Task: estimate the PW91 result for epsilon-Fe (uniaxially strained by +3% along [11-20]) (remark: doubtful).
Answer: volume 10.5 Å³/atom
As measured, unstrained Fe (Im-3m) has a volume of 11.84 Å³/atom (diffraction).

Q: What does DFT (PBEsol) give for RhPd in P4/mmm?
A: The volume is 14.0 Å³/atom.

Q: What does DFT (r2SCAN) give for RuCoSn2 in P6/mmm (remark: doubtful: it includes the strain energy of another functional's geometry)?
A: The formation energy is 0.04 eV/atom.

Task: estimate the PBE0@PBE result for InGa4AlN6 in P3m1.
Answer: theoretical smallest direct gap 2.487 eV

Task: estimate the DFT (r2SCAN) result for marcasite-type RuSb2 in Pnnm.
Answer: volume 21.5 Å³/atom
Measurements on RuSb2 (Pnnm) find a volume of 21.05 Å³/atom (diffraction).

Task: estimate the SevenNet-l3i5 (machine-learned potential) result for Mg2SO4 in P2/c.
Answer: lowest optical phonon at the zone centre (negative if imaginary) 71.16 cm⁻¹

Task: estimate the DFT (PBE) result for InGaAlSb3 in P3m1 (+1.5% biaxial strain in the (0001) plane, other dimensions held).
Answer: energy relative to the unstrained cell 4.498 meV/atom and mean in-plane stress, positive in tension 1.476 GPa

Q: What does DFT (PBEsol) give for Na2YTe2F in Cmmm?
A: The formation energy is -1.65 eV/atom.

Task: estimate the DFT (PBEsol) result for ZrTi3O8 in Pm.
Answer: lattice constant a 6.035 Å, lattice constant b 3.790 Å, lattice constant c 9.174 Å, density 2.871 g/cm³, mean distance to the nearest neighbour 1.855 Å and β of the conventional cell 90.81 °

Q: What does HSE06@PBE give for K4PbCTe in R3m?
A: The theoretical band gap is 1.61 eV.

Q: What does DFT (PBE) give for Ta3NbP4 in Pmmm?
A: The density of states within about 0.2 eV of the Fermi level is 0.653 states/eV per atom.

Task: estimate the hybrid DFT (HSE06) result for YOCl in P4/nmm (constrained to the CeOCl lattice).
Answer: theoretical band gap 6.24 eV